Calculated properties

Within DFT (PBEsol), SnGeTe2 (P4/mmm) (+2% biaxial strain in the (100) plane) is found to have a lowest zone-centre optic mode frequency (negative when imaginary) of -100.2 cm^-1.
Within DFT (PBE), Be5Pd (F-43m) is found to have a N(E) within ~0.2 eV of EF of 0.147 states/eV per atom, a GH of 130.0 GPa, a Young's modulus E in the Hill approximation of 302.2 GPa, an elastic tensor component C11 of 337.4 GPa, an elastic tensor component C12 of 54.92 GPa and an elastic tensor component C44 of 123.1 GPa.
Within optB86b-vdW, WSeTe (#186) is found to have a theoretical Eg of 0.7 eV.
Within PET-OMat-S (machine-learned potential), Ru4SbP (P4mm) (remark: without LO-TO splitting) is found to have a maximum zone-center phonon frequency (no LO-TO splitting) of 411 cm^-1.
Within MACE-MPA-0 (machine-learned potential), Ni3Au3Sn2 (#187) (remark: without LO-TO splitting) is found to have a maximum zone-center phonon frequency (no LO-TO splitting) of 178 cm^-1.
Within DFT (PBE), Au4InSn (#5) is found to have a N(E) within ~0.2 eV of EF of 0.307 states/eV per atom.
Within SevenNet-l3i5 (machine-learned potential), rock-salt ZnO is found to have a V/N of 10 Å³/atom. Measurements on ZnO (P63mc) find a volume of 11.80 Å³/atom (diffraction).
YScN2 (Cm) was studied in PET-MAD-S 1.6 (machine-learned potential), where its V/N equals 13 Å³/atom.